Simulation summary

GFN1-xTB (tight binding) gives zinc-blende GaN a volume of 13 Å³ per atom. In the lab, GaN (P63mc) shows a volume of 11.52 Å³/atom (diffraction).
rev-vdW-DF2 gives rhombohedral SnSi4C3Ge2 (No. 160) a density of states within about 0.2 eV of the Fermi level of 0.224 states/eV per atom.
r²SCAN predicts that Ga2AlP2As (P3m1) has a static permittivity of 11.
r²SCAN predicts that BaCu2O2 (I41/amd) (-4.5% biaxial strain in the (100) plane) has a volume of 16 Å³ per atom. As measured, unstrained BaCu2O2 (I41/amd) has a volume of 16.48 Å³/atom (diffraction).
GGA-PBEsol gives nitratine (NaNO3) (+1.2% biaxial strain in the (0001) plane) a volume of 13 Å³ per atom. In experiments on unstrained NaNO3 (R-3c), the volume is 12.69 Å³/atom (diffraction).
GGA-PBE gives Cd4Se3Te (P3m1) (-2.4% biaxial strain in the (0001) plane) a lattice constant a of 4.354 Å, a lattice constant c of 14.88 Å, a density of 5.536 g/cm³, a mean distance to the nearest neighbour of 2.689 Å, a shortest distance from Se to its first shell of neighbours of 2.664 Å and a longest distance from Se to its first shell of neighbours of 2.686 Å.
GGA-PBEsol gives zinc-blende GaAs (F-43m) (+1% biaxial strain in the (110) plane) a volume of 23 Å³ per atom. In experiments on unstrained GaAs (F-43m), the volume is 22.59 Å³/atom (diffraction).
PBE+U gives InMnO2 (Pna21) a volume of 16 Å³ per atom.
LAK predicts that HfWN2 (P-6m2) (+1.5% biaxial strain in the (0001) plane) has a computed band gap of 0.0 eV.
r2SCAN+SOC gives hexagonal Nb3Te4 (No. 176) a density of states within about 0.4 eV of the Fermi level of 0.413 states/eV per atom.
GGA-PBE predicts that orthorhombic TaNbSb2 (No. 44) has an energy of formation of -0.1 eV per atom.
GGA-PBEsol gives FeB (Pnma) (+2% biaxial strain in the (010) plane, other dimensions held) a mean distance to the nearest neighbour of 1.970 Å, a shortest distance from Fe to its first shell of neighbours of 2.141 Å and a longest distance from Fe to its first shell of neighbours of 2.169 Å.
GGA-PBEsol gives tetragonal Pb2ZrSnO6 (No. 87) a lattice constant a of 5.748 Å, a lattice constant c of 8.293 Å, a density of 8.730 g/cm³, a mean distance to the nearest neighbour of 2.179 Å, a shortest distance from O to its first shell of neighbours of 2.064 Å and a longest distance from O to its first shell of neighbours of 2.084 Å.
PBE+D3(BJ) predicts that hexagonal InB2P3 (No. 187) has a volume of 16 Å³ per atom.
PET-OMat-S (machine-learned potential) gives monoclinic HfTi7Si8 (No. 8) (-2.4% uniaxial strain along [010]) a volume of 15 Å³ per atom.
RPBE gives an ultrathin sheet of PtSe2 (-1% biaxial strain in its plane) an electron affinity of 4.2 eV.
PET-OMat-S (machine-learned potential) predicts that monoclinic TiW5N6 (No. 12) (remark: without LO-TO splitting) has a top optical phonon of 672 cm⁻¹.
PET-OMat-S (machine-learned potential) gives β′-NbRu a lowest optical phonon at the zone centre (negative if imaginary) of 142.2 cm⁻¹.
DFT-LDA gives HfGeO4 (I-4m2) an energy of formation of -2.9 eV per atom.
GGA-PBE predicts that cubic CaTiFe4 (No. 216) (remark: doubtful) has a density of states within about 0.2 eV of the Fermi level of 0.721 states/eV per atom, a spin polarisation near the Fermi level of 20.28 % and a largest spin moment on one atom of 1.770 μB.
GGA-PBEsol gives orthorhombic TaTiSi2 (No. 65) (+0.8% biaxial strain in the (010) plane) a density of states within about 0.2 eV of the Fermi level of 0.516 states/eV per atom.
PBE0@PBE gives InGaO3 (Cm) (+1.5% uniaxial strain along [010], other dimensions held) a computed band gap of 3.7 eV. In the lab, unstrained InGaO3 (β-Ga2O3 type, C2/m) shows a band gap of 3.3 eV (approximate).
GGA-PBEsol gives an ultrathin sheet of TiBr3 (+1.5% uniaxial strain along a shortest lattice vector, other dimensions held) a density of states within about 0.2 eV of the Fermi level of 0.577 states/eV per atom, a spin polarisation near the Fermi level of 99.90 %, a largest spin moment on one atom of 0.782 μB, an energy relative to the unstrained cell of 0.890 meV/atom and a uniaxial stress, positive in tension of 0.418 N/m.
GGA-PBEsol gives trigonal AgCu2Au (No. 156) (+2.4% biaxial strain in the (10-10) plane) (remark: doubtful) an energy relative to the unstrained cell of 8.712 meV/atom and a mean in-plane stress, positive in tension of 4.541 GPa.
GGA-PBEsol predicts that rhombohedral Pb3LaTa3O12 (No. 160) (+1% uniaxial strain along [0001]) has a mean transverse strain of -0.253 %.
PET-OMat-S+D3(BJ) (machine-learned potential) predicts that Al2SeS (P-6m2) has a lowest optical phonon at the zone centre (negative if imaginary) of 27.43 cm⁻¹.
GGA-PBEsol gives rock-salt HfN (Fm-3m) a density of states within about 0.2 eV of the Fermi level of 0.310 states/eV per atom and a mean Fermi velocity of 10.76 10⁵ m/s.
PET-OMAD-S (machine-learned potential) predicts that orthorhombic HfWO5 (No. 31) has a volume of 14 Å³ per atom.
PBE+D3(BJ) gives monoclinic In4Ga4SSe7 (No. 6) (+2.4% uniaxial strain along [010], other dimensions held) an energy relative to the unstrained cell of 3.245 meV/atom and a uniaxial stress, positive in tension of 1.668 GPa.
GGA-PBEsol gives tetragonal SrLa2Cu2O6 (No. 139) (-2% uniaxial strain along [100]) a volume of 13 Å³ per atom.
SevenNet-0 (machine-learned potential) gives 10H-ZnS (No. 186) a volume of 20 Å³ per atom. When it is measured, the volume is 19.76 Å³/atom (10-layer polytype, diffraction).
DFT-LDA gives monoclinic NiPS3 (No. 12) (-0.5% uniaxial strain along [100]) a net moment of 0.0 μB per atom.